formula, symmetry, case, functional, remark, result, experiment
Zn7S2Se5, #8, "v_Se^× (site 5 of 5), 42-atom cell", GGA-PBEsol, -, computed widest gap near the Fermi level 1.245 eV; computed gap between filled and empty levels 1.245 eV, -
CsH6AsC2Se2, #15, "Si_As, 1 in 4", r²SCAN, -, computed widest gap near the Fermi level 1.982 eV; computed gap between filled and empty levels 0.839 eV, -
BSi2P, #122, -, HSE, -, computed widest gap near the Fermi level 0.938 eV; computed gap between filled and empty levels 0.938 eV, -
ordered In0.4Ga0.4Al0.2As, #119, -, M08-SO, -, computed widest gap near the Fermi level 2.258 eV; computed gap between filled and empty levels 2.258 eV, -
ordered Mg0.5Zn0.5O, #26, "H_i^×, 32-atom cell", HSE, -, computed widest gap near the Fermi level 2.885 eV; computed gap between filled and empty levels 0.000 eV, "Mg0.5Zn0.5O (alloy): band gap = 4.5 eV (film, metastable solid solution)"
Cd2Zn4S5Se, #8, "Zn_Cd^× (next to 4 S), 36-atom cell", HSE, -, computed widest gap near the Fermi level 2.315 eV; computed gap between filled and empty levels 2.315 eV, -
SrZrTeO6, P312, "Ti substituting for Zr, 1 in 6", HISS, -, computed widest gap near the Fermi level 5.593 eV; computed gap between filled and empty levels 5.593 eV, -
Ag4TeO4S, #198, -, HSE, -, computed widest gap near the Fermi level 1.806 eV; computed gap between filled and empty levels 1.806 eV, -
YAlCO, #186, "Si_C, 1 in 8", GW (G0W0 from r²SCAN), -, computed widest gap near the Fermi level 1.566 eV; computed gap between filled and empty levels 1.566 eV, -
GeO2, #46, "Sn_Ge, 12.5% Sn", HISS, -, computed widest gap near the Fermi level 6.541 eV; computed gap between filled and empty levels 6.541 eV, "undoped GeO2 (rutile, P42/mnm): band gap = 4.6 eV"
MgO8Cl2, P21/c, "neutral O vacancy (site 4 of 4), 44-atom cell", DSH, -, computed widest gap near the Fermi level 9.976 eV; computed gap between filled and empty levels 9.976 eV, -
ordered ZnS0.5Te0.5, #8, -, HSE, -, computed widest gap near the Fermi level 1.151 eV; computed gap between filled and empty levels 1.151 eV, ZnS0.5Te0.5 (alloy): band gap = 2.36 eV
NiGaAlO4, #74, "Cd_Ga, 1 in 4", r²SCAN, not the ground state, computed widest gap near the Fermi level 1.684 eV; computed gap between filled and empty levels 0.000 eV, -
K3TcC4N4O2, #2, "v_K^× (6-fold site), 28-atom cell", PBE0, -, computed widest gap near the Fermi level 2.784 eV; computed gap between filled and empty levels 0.000 eV; net spin moment of the cell 1 μB; largest spin moment on one atom 0.243 μB, -
t-ZrO2, -, "Na_Zr, 1 in 8", HSE, -, computed widest gap near the Fermi level 4.053 eV; computed gap between filled and empty levels 0.000 eV; net spin moment of the cell 3 μB; largest spin moment on one atom 0.345 μB, "undoped ZrO2 (tetragonal, P42/nmc): band gap = 5.8 eV"
YSc5AlN7, #8, "C_N (site 2 of 7), 1 in 14", HSE, -, computed widest gap near the Fermi level 0.543 eV; computed gap between filled and empty levels 0.543 eV; net spin moment of the cell 1 μB; largest spin moment on one atom 0.488 μB, -
β-Ga2Se3, -, -, HSE, -, computed widest gap near the Fermi level 2.097 eV; computed gap between filled and empty levels 2.097 eV, "band gap = 1.96 eV (β, 300 K, indirect, electroabsorption)"
ordered Sn0.5Ge0.5S0.25Te0.75, #160, -, GGA-PBEsol, -, computed widest gap near the Fermi level 0.316 eV; computed gap between filled and empty levels 0.316 eV, -
ordered In0.75Ga0.25N, #121, "Ga_i^×, 32-atom cell", HSE, -, computed widest gap near the Fermi level 0.500 eV; computed gap between filled and empty levels 0.000 eV, -
Sr2SnO4, #64, "Bi_Sr, 1 in 8", r²SCAN+rVV10, -, computed widest gap near the Fermi level 3.254 eV; computed gap between filled and empty levels 0.000 eV, "undoped Sr2SnO4 (Cmce): optical gap = 4.6 eV (roughly, at an unstated temperature, by optical absorption)"
SiC2N4, #224, "Sn_Si, 12.5% Sn", PBE0, doubtful: the cell isn't fully relaxed, computed widest gap near the Fermi level 5.493 eV; computed gap between filled and empty levels 5.493 eV, -
ordered Mg0.25Hg0.25Zn0.5Se, #8, -, r²SCAN, -, computed widest gap near the Fermi level 1.208 eV; computed gap between filled and empty levels 1.208 eV, -
Sn2TiO4, P42/mbc, -, DD-r²SCANH, -, computed widest gap near the Fermi level 2.198 eV; computed gap between filled and empty levels 2.198 eV, "band gap = 1.5 eV (powder, surface photovoltage spectroscopy)"
Mg3BN3, #123, "Ni_B, 1 in 4", HSEsol, doubtful, computed widest gap near the Fermi level 0.859 eV, -
Cu2CdGeS3Se, #8, "Ag_Cd, 1 in 4", HSE, -, computed widest gap near the Fermi level 1.394 eV; computed gap between filled and empty levels 0.000 eV, -
In2Si2O7, #227, "H_O (4-fold site), 1 in 28", HSE, -, computed widest gap near the Fermi level 3.753 eV; computed gap between filled and empty levels 0.000 eV, -
BaHgSnS4, Ama2, "K substituting for Ba, 1 in 4", OFR2, -, computed widest gap near the Fermi level 2.050 eV; computed gap between filled and empty levels 0.000 eV, undoped BaHgSnS4 (Ama2): band gap = 2.77 eV (powder)
SrCuNiF6, #5, "Cu_i^×, 27-atom cell", LC-ωPBE, doubtful, computed widest gap near the Fermi level 5.480 eV, -
InAl5Sb6, #6, "Ti_Al (site 3 of 5), 1 in 10", GGA-PBEsol, doubtful, computed widest gap near the Fermi level 0.297 eV, -
TlAlMo2O8, #164, "v_O^× (2-fold site), 36-atom cell", HISS, doubtful, computed widest gap near the Fermi level 2.781 eV, -
Ga6NP5, #156, -, HSE, -, computed widest gap near the Fermi level 0.391 eV; computed gap between filled and empty levels 0.391 eV, -
ZrSe2, #186, "Te_Se (site 2 of 2), 1 in 16", CAM-B3LYP, -, computed widest gap near the Fermi level 3.436 eV; computed gap between filled and empty levels 3.436 eV, "undoped ZrSe2 (1T, P-3m1): band gap = 1.1 eV"